Calculated properties

formula; space group; system; method; remark; result; measured
AlPS₄; C2/m; -; rVV10; -; "directional harmonic mean hole mass ⟨1/m_h*⟩⁻¹ 1.239 m₀; VRH shear modulus G 19.12 GPa; VRH-averaged elastic modulus E 48.05 GPa; polycrystalline Poisson's ratio ν (Hill average) 0.257"; -
WIr₈; I4/mmm; Cu dopant on an Ir site (next to 11 Ir and 1 W), 1 in 24; r2SCAN+SOC; -; average DOS within approximately ±0.4 eV of the Fermi level 0.758 states/eV per atom; -
perovskite RbUO₃; -; -; LDA+U; -; maximum site-projected spin moment 0.856 μ_B; ordered moment 0.2 μB (for U, roughly, at a low temperature, by neutron diffraction, on a powder)
CuC₃NH₄I; P1̄; two-dimensional crystal, 2 layers; HSE06+D3; -; "thickness excluding van der Waals radii 11.99 Å; avg. interlayer spacing 6.814 Å"; -
Zn3GaO4; I-42m; neutral H interstitial, 32-atom cell, from the pure elements; PET-MAD-S 1.6 (machine-learned potential); -; formation energy E_f 0.34 eV; -
GeSb₂Te₄; R3m; two-dimensional crystal, 1 layer; r2SCAN+rVV10; -; computed E_g 0.50 eV; -
La₄SbTe₃; C2/m; -; GGA-PBEsol; -; computed E_g 0.00 eV; -
ScZr₄In(010); Cmmm; 21.2 Å film; PET-OMat-S (machine-learned potential); -; surface formation energy 1.58 J m⁻²; -
LaCoAl(010); C2/m; 8.9 Å film; r²SCAN; -; "mean nearest-neighbour (NN) spacing 2.392 Å; film thickness measured between the outermost atomic centers 7.048 Å; shortest interatomic contact 2.332 Å"; -
CsFeMo₂O₈; P3̄; neutral interstitial Cu, 36-atom cell; GGA-PBEsol; not the ground state; "net magnetic moment of the simulation cell (spin only) 14 μ_B; maximum site-projected spin moment 3.732 μ_B"; -
Ta₂V₂CN₃(112̄0); P3m1; 4.7 Å film; HSE; -; average DOS within approximately ±0.2 eV of the Fermi level 0.191 states/eV per atom; -
Rb2Li2ThO4; C2/m; Ta substituting for Th, 25% Ta; DFT-LDA; doubtful: the moment doesn't fit the electron count, so bands are partly filled on this k-mesh; "net magnetic moment of the simulation cell (spin only) 0.782 μ_B; maximum site-projected spin moment 0.172 μ_B"; -
Ra₂AuO₃; -; (001)-cut slab, about 13 Å thick (on the ordered crystal's own axes); TM; -; work function 1.32 eV; -
FrAgSnCl₄F₂; C2; -; HSE; -; "calculated density 3.734 g/cc; mean nearest-neighbour (NN) spacing 2.369 Å; a-axis lattice constant 6.295 Å; unit cell dimension c 7.298 Å; lattice parameter β (conventional cell) 100.5 degrees; mean nearest-neighbour distance of F 1.970 Å"; -
LaYAgZn; P4mm; Sr dopant on an Y site, 1 in 8; r2SCAN+SOC; doubtful: it includes the strain energy of another functional's geometry; substitution energy 0.57 eV; -
Ca₃Zn₂Ge₄(110); C2/m; 11.7 Å film; r²SCAN; -; surface formation energy 0.79 J m⁻²; -
RhInBi; F4̄3m; -; HSE; doubtful: it includes the strain energy of another functional's geometry; formation energy -0.38 eV/atom; -
WAu; Pm3̄m; -; GGA-PBEsol; -; "average DOS within approximately ±0.4 eV of the Fermi level 1.175 states/eV per atom; alloy formation energy referenced to the Im3̄m phases of tungsten and gold 764.0 meV/atom"; -
Ga₉NAs₈; P31m; neutral Ga vacancy (site 2 of 4), 36-atom cell, from the pure elements; GGA-PBEsol; doubtful; formation energy E_f 2.51 eV; -
Cu2CdSiS4; I-42m; (100) surface, 13.5 Å film; r²SCAN; -; VBM depth below vacuum 5.95 eV; -
KIn2ClBr2; I4/mmm; Rb substituting for K, 1 in 5; HSE; -; "computed largest E_g near the Fermi energy 2.280 eV; computed E_gap (HOMO-LUMO) 2.280 eV"; -
Sr₂Zn₃Al₄Si; P4̄m2; neutral interstitial Si, 30-atom cell, from the pure elements; GGA-PBEsol; -; formation energy E_f 2.56 eV; -
La₂GaSi₅; Amm2; -; HSE12s; -; average volume per atom 20.0 A^3/atom; -
Cu₅Al₁₁; P4mm; -; GGA-PBEsol; -; average DOS within approximately ±0.4 eV of the Fermi level 0.336 states/eV per atom; -
NbW₂Si₆(110); I4/mmm; 6.8 Å film; r²SCAN; -; surface formation energy 2.31 J m⁻²; -
Ti₄GaC₂Se; P6̄m2; Zr dopant on a Ti site (site 2 of 2), 1 in 16; mBEEF; doubtful: it includes the strain energy of another functional's geometry; substitution energy -0.03 eV; -
GeSe₂; I4̄2d; Co dopant on a Ge site, 1 in 10; GGA-PBEsol; -; substitution energy 1.37 eV; -
ordered NpAs₀.₅P₀.₅; P4/mmm; -; MACE-MPA-0 (machine-learned potential); -; average volume per atom 20.3 A^3/atom; -
Pd3AgCu2; P-3m1; neutral Pd-on-Ag antisite, 54-atom cell, from the pure elements; vdW-DF3-opt2; doubtful: it includes the strain energy of another functional's geometry; formation energy E_f -0.07 eV; -
BaAs; P6̄2m; -; r²SCAN; -; computed E_g 0.60 eV; -
AgAlO₂(110); I4̄2d; 8.7 Å film; r2SCAN+D3(BJ); -; VBM depth below vacuum 6.03 eV; -
FeCo₃Pd₃(010); Imm2; 5.3 Å film; r²SCAN; -; surface formation energy 2.00 J m⁻²; -